Computed values

r2SCAN+U+rVV10 gives Cu₂Si₂O₅ (space group I2₁2₁2₁) a volume of 15 Å³/atom.
DFT-r2SCAN predicts that KLaMgWO₆ (space group Pc) has a volume of 12 Å³/atom.
DFT-r2SCAN gives SrSc34O5N30 (space group I4/m) a volume of 11 Å³/atom.
PBE0 predicts that Y₁₁ThTa₃TcO₂₈ (space group P2) has a volume of 13 Å³/atom.
HSEsol gives Ni8OSe15 (space group P1) a volume of 18 Å³/atom.
DFT-r2SCAN predicts that HoCo₂P₂ (space group I4/mmm) has a volume of 14 Å³/atom.
r2SCAN+rVV10 predicts that Li₈Zn₂As₂Se₃ (space group R-3m) has a volume of 18 Å³/atom.
DFT-r2SCAN gives Ta6S (space group C2/c) a volume of 17 Å³/atom. When it is measured, the volume is 17.44 Å³/atom (diffraction).
DFT-r2SCAN predicts that Sc₂Zr₁₇Cu₆Ga₃Si₂₅S₄ (space group Amm2) has a volume of 17 Å³/atom.
DFT-r2SCAN predicts that EuBO₃ (space group P2₁/m) has a volume of 12 Å³/atom. In the lab, EuBO3 (P-1) shows a volume of 11.64 Å³/atom (diffraction).
DFT-r2SCAN predicts that Th₃NpO₈ (space group I-43m) has a volume of 14 Å³/atom.
DFT-r2SCAN gives Y₂MgRe₃ (space group P6₃/mmc) a volume of 19 Å³/atom.
DFT-HSE06 predicts that Ba₂InAlO₅ (space group Imma) has a volume of 15 Å³/atom. As measured, Ba2InAlO5 (P63/mmc) has a volume of 15.78 Å³/atom (diffraction).
DFT-r2SCAN gives La₇Pd₃ (space group P6₃mc) a volume of 31 Å³/atom.
HSEsol gives Al₂H₆B₃C₃P₅O₂₀ (space group P2₁) a volume of 11 Å³/atom.
DFT-r2SCAN gives Hf₂Ti₂N₃ (space group C2/m) a volume of 12 Å³/atom.
r2SCAN+rVV10 predicts that BaHgSe (space group P6₃/mmc) has a volume of 31 Å³/atom.
r2SCAN+U gives Li₂Mg₉HfW₄O₂₄ (space group R3) a volume of 11 Å³/atom.
DFT-r2SCAN predicts that SrCaBN₂Cl (space group Pnma) has a volume of 17 Å³/atom.
r2SCAN+rVV10 gives LiGa₃Te₅ (space group P2₁3) a volume of 29 Å³/atom.
DFT-r2SCAN predicts that Ta₈C₅ (space group P6₃mc) has a volume of 13 Å³/atom.
DFT-r2SCAN predicts that BaThP₂ (space group P6₃/mmc) has a volume of 30 Å³/atom.
DFT-r2SCAN predicts that CsScGaThTe₂ (space group P3m1) has a volume of 34 Å³/atom.
HSE06+D3 predicts that In₃AlN₄H₂Cl₂ (space group P2₁/m) has a volume of 14 Å³/atom.
DFT-r2SCAN predicts that ZrMnSi (space group P-62m) has a volume of 16 Å³/atom.
DFT-r2SCAN predicts that Ta₁₉Nb₄Pb₂ (space group P4/mmm) has a volume of 19 Å³/atom.
DFT-r2SCAN gives W₂RuN (space group P-6m2) a volume of 12 Å³/atom.
r2SCAN+rVV10 gives Sc₉Bi₅O₅ (space group P-1) a volume of 19 Å³/atom.
r2SCAN+rVV10 predicts that La5Ge3 (space group P63/mcm) has a volume of 30 Å³/atom.
r2SCAN+U gives Mn₃₁SbO₃₂ (space group Cm) a volume of 11 Å³/atom.
DFT-r2SCAN predicts that Co4NiPt4 (space group C2/m) has a volume of 13 Å³/atom.
r2SCAN+rVV10 predicts that KTaW₅S₁₂ (space group Pm) has a volume of 23 Å³/atom.